Compound; Symmetry; Case; Method; Remark; Volume per atom [A^3/atom]; lab value
Rb₂SO₂F₄; I4/mmm, #139; -; DFT (r2SCAN); -; 16.6; -
ordered Mg₀.₂₅Cd₀.₇₅Se₀.₂₅Te₀.₇₅; Amm2, #38; -; DFT (LDA); -; 31.2; -
chalcopyrite CuAlS₂; -; -1.5% biaxial strain parallel to (110); PET-OMAD-S (machine-learned potential); -; 17.7; unstrained CuAlS2 (I-42d): volume 18.57 Å³/atom (diffraction)
RuIr3; Pm-3m; -; r2SCAN+SOC; -; 14.0; -
Ga₂CS; I4̄2d, #122; -3.6% biaxial strain parallel to (100); DFT-PBEsol; doubtful: two programs disagree under PBEsol; 15.0; -
LiCu₂BiS₄; I4̄2m, #121; -; DFT (r2SCAN); -; 20.9; -
LaCuS₂; P3m1, #156; -; HISS; -; 23.2; LaCuS2 (P21/c): volume 20.70 Å³/atom (diffraction)
MnPd2Pb; Fm-3m; +1.2% biaxial strain in the (001) plane; LAK; -; 18.8; -
SrP3; C2/m; -; AM05; -; 22.0; -
YHfGa6; P4/mmm; -; MS2; -; 17.6; -
GeTe; P3m1, #156; -; rVV10; -; 32.1; GeTe (Fm-3m): volume 26.81 Å³/atom (diffraction)
TiSiC2; P63mc; -; PET-OMat-S (machine-learned potential); -; 11.9; -
Cd₃Zn₄Se₇; R3m, #160; -; SevenNet-l3i5 (machine-learned potential); -; 26.3; -
CsK₂InCl₆; R3̄, #148; -; PET-OMAD-S (machine-learned potential); -; 33.8; -
ordered Hf₀.₇₅Zr₀.₂₅Se₂; P3̄m1, #164; P = 2 GPa; rVV10; -; 24.6; -
Cs2Na2SeTe; P4mm; -; SevenNet-0 (machine-learned potential); -; 37.8; -
TaNbCN; P6₃mc, #186; -; AM05; -; 11.0; -
Na₂ZrO₃; C2/c, #15; -; DFT (r2SCAN); -; 14.9; -
Heusler Co₂MnGa; -; -; MACE-MPA-0 (machine-learned potential); -; 11.8; -
CaMg₂CdO₄; Cmmm, #65; +3% biaxial strain parallel to (001); r2SCAN+D3(BJ)-ATM; -; 12.0; -
Ca6InGaO2; Fm-3m; at 4 GPa; N12; -; 20.4; -
GaAl₄N₂P₃; I4̄m2, #119; -; AM05; -; 15.7; -
Nb6InSn; Pm-3; -1% uniaxial strain along [001]; DFT-PBEsol; -; 18.1; -
Bi₂Te₃; R3̄c, #167; -; DFT-PBEsol; -; 37.3; Bi2Te3 (R-3m): volume 33.87 Å³/atom (diffraction)
KRhSe₂; R3̄m, #166; -; DFT-PBEsol; -; 22.3; -
ZrTiN₂O; C2/m, #12; -; DFT (r2SCAN); -; 12.2; -
InGaAlBP4; I-4; -; DFT (r2SCAN); -; 19.0; -
Sr4CdHgAs4; Cm; -1% biaxial strain in the (001) plane; PET-OMat-S (machine-learned potential); -; 29.3; -
ordered Ca₀.₅Sr₀.₅S₀.₅Te₀.₅; R3m, #160; -; DFT (r2SCAN); -; 29.9; -
AgRhPdZn; F4̄3m, #216; -; rSCAN; -; 14.8; -
rocksalt ZnO; -; -; DFT (LDA); -; 9.3; ZnO (P63mc): volume 11.80 Å³/atom (diffraction)
Cu₈SF₆; R3̄, #148; -; DFT-PBEsol; -; 11.9; -